| crystal | space group | system | experimental value | functional | remark | result |
|---|---|---|---|---|---|---|
| CaLaSe₂ | P4/mmm | - | - | PET-OMAD-S (machine-learned potential) | - | shear modulus (Hill average) 28.68 GPa; Young's modulus (Hill average) 74.02 GPa; elastic constant C11 96.78 GPa; elastic constant C12 64.59 GPa; elastic constant C13 16.11 GPa; elastic constant C33 142.2 GPa |
| FrNiH | Cmcm | - | - | HSE06 | without LO-TO splitting | highest zone-center phonon 1558 cm-1 |
| CsRbOsO2F4 | Cm | +3% biaxial strain in the (001) plane, other dimensions held | - | r2SCAN | - | static dielectric constant 10.5 |
| CdTiBr₆ | R-3 | - | - | r²SCAN+rVV10 | - | volume 27.4 Å³/atom |
| Ga₃PAs₂ | Pmm2 | - | - | N12 | - | formation energy -0.36 eV/atom |
| FrAgCu₂Se₂ | C2/m | - | - | r2SCAN | - | lattice constant a 9.945 Å; lattice constant b 5.345 Å; lattice constant c 7.277 Å; density 5.290 g/cm³; mean distance to the nearest neighbour 2.562 Å; β of the conventional cell 91.34 ° |
| Zr4Ag3In | P4/mmm | - | - | r2SCAN | - | formation energy -0.11 eV/atom |
| TiPdNiIn | F-43m | - | - | MACE-MPA-0 (machine-learned potential) | - | formation energy -0.43 eV/atom |
| FeSbS | P21/c | - | - | r2SCAN | - | shear modulus (Hill average) 105.1 GPa; Young's modulus (Hill average) 248.2 GPa; Poisson's ratio (Hill average) 0.181; longitudinal speed of sound in a polycrystal 6.181 km/s; transverse speed of sound in a polycrystal 3.857 km/s |
| CsCdAs | C2/m | - | - | PET-MAD-S 1.6 (machine-learned potential) | doubtful: it relaxed to a cell whose proportions differ from the given one's by over 8% | lowest optical phonon at the zone centre (negative if imaginary) 33.44 cm⁻¹ |
| V2TaSn | Cmcm | - | - | r2SCAN | - | lattice constant a 6.104 Å; lattice constant b 9.365 Å; lattice constant c 4.538 Å; density 10.28 g/cm³; mean distance to the nearest neighbour 2.665 Å; shortest distance from Ta to its first shell of neighbours 2.633 Å |
| CrAu₄ | C2/m | +4.5% biaxial strain in the (001) plane, other dimensions held | unstrained CrAu4 (Au4X structure, I4/m): ordered moment = 3.2 μB (for Cr, literature magnetic measurement) | HSE06 | - | density of states within about 0.4 eV of the Fermi level 0.280 states/eV per atom; largest spin moment on one atom 4.197 μB; energy relative to the unstrained cell 52.98 meV/atom; mean in-plane stress, positive in tension 9.617 GPa |
| CaCo₂Si₂ | I4/mmm | +1.2% biaxial strain in the (001) plane | - | HSE06 | - | density of states within about 0.2 eV of the Fermi level 0.223 states/eV per atom; energy relative to the unstrained cell 3.764 meV/atom; mean in-plane stress, positive in tension 3.351 GPa |
| Bi₄O₇ | P-1 | +1.5% biaxial strain in the (100) plane | unstrained Bi4O7 (P-1): band gap = 1.82 eV (powder, UV-vis diffuse reflectance) | DD-r²SCANH | - | computed smallest direct gap 2.783 eV |
| ZrTa₂Pd₃Zn₆ | Imm2 | - | - | r2SCAN | without LO-TO splitting | highest zone-center phonon 224 cm-1 |
| SrPbO2 | Pmc21 | - | - | LDA | - | volume 16.7 Å³/atom |
| ordered Hf₀.₅Ti₀.₅Te₂ | Imm2 | - | - | r2SCAN | doubtful: the cell's symmetry or starting geometry may have kept it from a lower structure | density of states within about 0.4 eV of the Fermi level 0.515 states/eV per atom |
| MgHfIrAl | F-43m | - | - | WC | - | electron effective mass 1.21 m_e |
| Sr₂YLuAg₂Se₆ | Cm | - | - | PBEsol | without LO-TO splitting | highest zone-center phonon 200 cm-1 |
| Ta₇Mo | P4/mmm | - | - | HSE06 | without LO-TO splitting | highest zone-center phonon 205 cm-1 |
| stannite-type Cu₂ZnSnS₄ | - | - | Cu2ZnSnS4 (I-4): highest zone-centre phonon = 352 cm⁻¹ (single crystal, polarised Raman scattering) | PET-OMat-S (machine-learned potential) | without LO-TO splitting | highest zone-center phonon 326 cm-1 |
| Sc₂InAlGa₂N₆ | Pm | - | - | evGW0@r²SCAN | - | computed band gap 2.18 eV |
| Li₃TaS₄ | P-43m | - | - | PBEsol | without LO-TO splitting | highest zone-center phonon 456 cm-1 |
| TaCoRh | C2/m | - | - | HSE06 | without LO-TO splitting | highest zone-center phonon 276 cm-1 |